When the (001) Na2CuInP2 surface (P-4m2) (21.3-Å-thick slab) is calculated with HSE, the calculated band gap is 0.80 eV. When the (11-20) ordered Cd0.5Hg0.5Te surface (P3m1) (9.2-Å-thick slab) is calculated with GGA-PBEsol, the mean distance to the nearest neighbour is 2.758 Å, the distance between the film's outermost nuclei is 7.318 Å and the shortest distance between two atoms is 2.737 Å. Experimentally, Ti (P63/mmc) has a work function of 4.1 eV (polycrystal, preferred literature value). We ran GGA-PBEsol on the (10-10) hexagonal close-packed titanium surface (12.7-Å-thick slab) and found that its work function is 3.95 eV. When SnPb2CGe2 (I-4m2) is calculated with GGA-PBE (remark: doubtful: it includes the strain energy of another functional's geometry), the energy of formation is 0.70 eV per atom. When Sc2AlInN4 (P2/m) is calculated with DFT-LDA (remark: doubtful: it includes the strain energy of another functional's geometry), the energy of formation is -1.68 eV per atom. We ran GGA-PBE on ordered Hf0.5Zr0.5Si (Pmc21) and found that its density of states within about 0.2 eV of the Fermi level is 0.230 states/eV per atom. We ran rev-vdW-DF2 on a neutral Hf-site vacancy (6-fold site) in Hf2S2SeTe (P3m1) (24 atoms per supercell) (remark: doubtful: the cell, or its vacuum, may be too small for this result) and found that its density of states within about 0.4 eV of the Fermi level is 0.196 states/eV per atom. We ran GGA-PBEsol on substitutional P on the S site in iron pyrite (FeS2) (12.5% P doping) and found that its lattice constant a is 5.361 Å, its mean distance from the doped site to its 4 nearest neighbours is 2.219 Å and its change in volume per atom is 1.141 %. We ran GGA-PBEsol on Hf2TaNb2CN4 (Cm) and found that its density of states within about 0.4 eV of the Fermi level is 0.346 states/eV per atom. We ran AM05 on a neutral native Pb interstitial in rock-salt lead selenide (Fm-3m) (supercell of 32 atoms, under lead-rich conditions) (remark: doubtful: it includes the strain energy of another functional's geometry) and found that its defect formation energy is 2.74 eV. We ran GGA-PBEsol on In3PAsSb (P3m1) and found that its lattice constant a is 4.357 Å and its lattice constant c is 10.71 Å. When Co4NiAl5 (P4/m) is calculated with GGA-PBE, the density of states within about 0.4 eV of the Fermi level is 0.515 states/eV per atom, the spin polarisation near the Fermi level is 17.01 % and the largest spin moment on one atom is 0.279 μB. We ran rSCAN on In3AlGa2N6 (P31m) and found that its mean electron mass is 0.13 electron masses. We ran HSEsol on Si substituting for B in a sheet of BAs (1 in 16) (remark: doubtful: the step to a band edge, which was taken from another method's bands, may not hold here) and found that its electron affinity is 4.45 eV. Experimentally, Li (Fm-3m) has a volume of 21.35 Å³/atom (diffraction). We ran MEAM (force field) on Li (Fm-3m) and found that its volume is 21.3 Å³ per atom. When the (11-20) AgAl surface (P-6m2) (8.9-Å-thick slab) is calculated with PBE+D3(BJ) (remark: doubtful: it includes the strain energy of another functional's geometry), the surface energy is 1.34 J/m². When the (11-20) surface of HfWN2 (P-6m2) (4.4 Å film) is calculated with GGA-PBEsol, the work function is 4.07 eV. We ran DFT-LDA on substitutional Si on the C site (site 5 of 5) in Al4HfZrC5 (Cm) (1 out of 15) (remark: doubtful: it includes the strain energy of another functional's geometry) and found that its substitution energy is 1.55 eV. We ran DFT-LDA on a freestanding sheet of ordered GaSe0.75S0.25 (Cm) (2-layer stack) and found that its calculated smallest direct gap is 1.495 eV. When the (100) ordered AlP0.6As0.4 surface (Imm2) (5.9-Å-thick slab) is calculated with GGA-PBE (remark: doubtful: it includes the strain energy of another functional's geometry), the surface energy is 0.86 J/m². When a (111)-cut slab of La3In (approximately 9 Å thick) is calculated with DFT-LDA, the density of states within about 0.2 eV of the Fermi level is 1.313 states/eV per atom. We ran DFT-LDA on BiSb3Se6 (R3m) and found that its shear modulus (Hill average) is 29.95 GPa, its Young's modulus (Hill average) is 74.32 GPa, its elastic constant C11 is 102.4 GPa, its elastic constant C12 is 28.32 GPa, its elastic constant C13 is 30.77 GPa and its elastic constant C33 is 59.00 GPa. In the lab, ScN (Fm-3m) shows a smallest direct gap of 2.1 eV (rock-salt). When rock-salt scandium nitride is calculated with HSE, the calculated smallest direct gap is 2.018 eV. We ran PBE+D3(BJ) on a freestanding sheet of MnReS4 (P-1) (2-layer stack) (remark: doubtful) and found that its calculated smallest direct gap is 0.895 eV.